Simulation summary

hexagonal TiO2 (#180) / PBEsol / V/N 20 A^3/atom; vs experiment: TiO2 (P42/mnm): volume 10.41 Å³/atom (diffraction)
WZrS4, sheet, on the lattice of WMoS4 / HSEsol (remark: doubtful: this k-mesh is coarse for a metal) / workfunction 6.3 eV
rhombohedral AuInO2 (#166) / WC / density of states within about 0.2 eV of the Fermi energy 0.179 states/eV per atom / avg. Fermi velocity v_F 1.929 10⁵ m/s
K2NiF4-type Rb2MgF4 / PBE / average electron effective mass 0.49 mₑ
Bi3Pb (Cm) / PET-OMat-S (machine-learned potential) / formation energy per atom 0.1 eV per atom
monoclinic Cu2PbO2 (#15), (010) biaxial strain, ε = -2.25% / LDA (remark: doubtful) / hole conductivity effective mass (directional harmonic mean) 1.123 mₑ
rhombohedral Ca2AlNbS6 (#146) / PBE / formation energy per atom -1.4 eV per atom
trigonal InGaAsSb (#156) / MS2 / density of states within about 0.2 eV of the Fermi energy 0.092 states/eV per atom